{"formula": "SrTeO4", "sg": "C2/c", "case": "neutral O vacancy (next to 1 Te), 24-site supercell, all Δμ = 0 relative to the elemental phases", "xc": "DFT (PBEsol)", "defect formation energy [eV]": 1.54}
{"formula": "IrCo", "sg": "P-6m2", "case": "(11-20) surface, 6.6 Å film", "xc": "DFT (PBEsol)", "density of states within about 0.2 eV of the Fermi level [states/eV per atom]": 1.540, "spin polarisation near the Fermi level [%]": -25.66, "largest spin moment on one atom [μB]": 1.792}
{"formula": "Ga2ZnY", "sg": "P4/mmm", "xc": "hybrid DFT (HSE06)", "density of states within about 0.4 eV of the Fermi level [states/eV per atom]": 0.282}
{"formula": "HgCaSrP2(010)", "sg": "Cmc2_1", "case": "slab thickness = 8.3 Å", "xc": "DFT (PBEsol)", "surface energy [J/m²]": 0.82}
{"formula": "AuCa2Ge2", "sg": "C2/m", "xc": "hybrid DFT (HSE06)", "density of states within about 0.4 eV of the Fermi level [states/eV per atom]": 0.243}
{"formula": "LaGe", "sg": "Pnma", "case": "Ga atom occupying a Ge lattice site, Ga doping level: 25%", "xc": "DFT (PBEsol)", "density of states within about 0.4 eV of the Fermi level [states/eV per atom]": 0.844}
{"formula": "MnWTa2", "sg": "Fm-3m", "xc": "GAM", "bulk modulus [GPa]": 240}
{"formula": "CsAcSSe", "sg": "R3m", "case": "neutral H interstitial, 28-atom cell", "xc": "DFT (PBEsol)", "remark": "doubtful", "calculated widest gap near the Fermi level [eV]": 1.238}
{"formula": "Zn2CuTa", "sg": "P4/mmm", "xc": "MS1", "density of states within about 0.2 eV of the Fermi level [states/eV per atom]": 0.367, "mean Fermi velocity [10⁵ m/s]": 6.826}
{"formula": "Hg3Zn2S2Te3", "sg": "Cm", "xc": "DFT (r2SCAN)", "lattice constant c [Å]": 17.97, "density [g/cm³]": 6.804, "mean distance to the nearest neighbour [Å]": 2.563, "mean distance from Zn to its 4 nearest neighbours [Å]": 2.535}
{"formula": "GeS2", "sg": "P4_2/nmc", "case": "Se atom occupying a S lattice site, 1-in-16 replacement", "xc": "rVV10", "substitution energy [eV]": 0.38}
{"formula": "hexagonal Pd2Si", "xc": "hybrid DFT (HSE06)", "calculated band gap [eV]": 0.00, "expt.": "band gap 0 eV (a metal, no gap)"}
{"formula": "ZnAgPtSc", "sg": "F-43m", "xc": "hybrid DFT (HSE06)", "calculated band gap [eV]": 0.00}
{"formula": "zircon VLuO4(100)", "case": "slab thickness = 10.5 Å", "xc": "HISS+SOC", "ionization potential [eV]": 9.11}
{"formula": "ScHfP2", "sg": "I41/amd", "case": "(110) surface, 7.4 Å film", "xc": "PET-OMat-S (machine-learned potential)", "surface energy [J/m²]": 1.54}
{"formula": "Al4ZnAg3Ba2", "sg": "P-4m2", "case": "neutral Zn vacancy, 40-site supercell, all Δμ = 0 relative to the elemental phases", "xc": "DFT (r2SCAN)", "defect formation energy [eV]": 1.08}
{"formula": "Ga4In3As2Sb5", "sg": "P1", "case": "Ge atom occupying an As lattice site (next to 3 Ga and 1 In), 1-in-4 replacement", "xc": "DFT (PBEsol)", "remark": "doubtful", "substitution energy [eV]": 0.65}
{"formula": "L12 Pt3Ag", "sg": "Pm-3m", "case": "(311) surface, 3.6 Å film", "xc": "DFT (r2SCAN)", "remark": "doubtful", "density of states within about 0.2 eV of the Fermi level [states/eV per atom]": 1.182}
{"formula": "TaTiGe(001)", "sg": "I4/mmm", "case": "slab thickness = 7.1 Å", "xc": "DFT (PBEsol)", "work function [eV]": 3.75}
{"formula": "Al4Cu3Ir4Mo", "sg": "C2", "case": "neutral Al vacancy (next to 5 Al, 5 Cu and 2 Ir), 36-atom simulation cell", "xc": "DFT (PBEsol)", "density of states within about 0.4 eV of the Fermi level [states/eV per atom]": 0.537}
{"formula": "Mo2WNbTe8", "sg": "Pm", "case": "As atom occupying a Te lattice site (site 7 of 8), 1-in-32 replacement", "xc": "HSE06+D3(BJ)", "remark": "doubtful: it includes the strain energy of another functional's geometry", "substitution energy [eV]": 0.68}
{"formula": "V2W2BC3", "sg": "Cm", "xc": "DFT (LDA)", "remark": "doubtful: it includes the strain energy of another functional's geometry", "energy of mixing from VWB2 and VWC2 in the Amm2 structure [meV/atom]": 332.9}
{"formula": "Al2NP", "sg": "Cm", "xc": "DFT (r2SCAN)", "remark": "doubtful", "hole mass (harmonic mean over directions) [m_e]": 0.479}
{"formula": "CaLa2Ag6", "sg": "P6/mmm", "case": "(10-10) surface, 7.1 Å film", "xc": "DFT (PBEsol)", "work function [eV]": 3.52}
{"formula": "Au2GeSb", "sg": "Pmmn", "xc": "r²SCAN+SOC", "remark": "doubtful: it includes the strain energy of another functional's geometry", "energy of formation [eV per atom]": 0.07}
{"formula": "PbAu2Y2", "sg": "P4_2/mnm", "xc": "DFT (PBEsol)", "bulk modulus [GPa]": 85}
{"formula": "SrCo2Ga2", "sg": "I4/mmm", "xc": "SevenNet-0 (machine-learned potential)", "shear modulus (Hill average) [GPa]": 23.80, "Young's modulus (Hill average) [GPa]": 64.59, "elastic constant C11 [GPa]": 109.0, "elastic constant C12 [GPa]": 48.30, "elastic constant C13 [GPa]": 64.35, "elastic constant C33 [GPa]": 107.9}
{"formula": "HfCa6Se8", "sg": "Fm-3m", "xc": "hybrid DFT (HSE06)", "calculated band gap [eV]": 2.82}
{"formula": "PbO2(001)", "sg": "Pnma", "case": "slab thickness = 11.3 Å", "xc": "AM05", "ionization potential [eV]": 7.35}
{"formula": "Cu3AsS4", "sg": "Pmn2_1", "case": "Ga atom occupying a Cu lattice site (site 1 of 2), 1-in-12 replacement", "xc": "hybrid DFT (HSE06)", "remark": "doubtful: the cell isn't fully relaxed", "calculated widest gap near the Fermi level [eV]": 0.932, "calculated gap between filled and empty levels [eV]": 0.932, "expt.": "undoped Cu3AsS4 (Pmn21): band gap 1.24 eV"}
{"formula": "Rh3Mn2La2B4", "sg": "Fmmm", "xc": "DFT (r2SCAN)", "mean distance from Rh to its 4 nearest neighbours [Å]": 2.155}
{"formula": "ZnCu6Pd", "sg": "P-6m2", "case": "Mn atom occupying a Pd lattice site, 1-in-6 replacement", "xc": "DFT (PBEsol)", "density of states within about 0.4 eV of the Fermi level [states/eV per atom]": 0.341, "spin polarisation near the Fermi level [%]": -3.32, "net spin moment of the cell [μB]": 3.932, "largest spin moment on one atom [μB]": 3.572}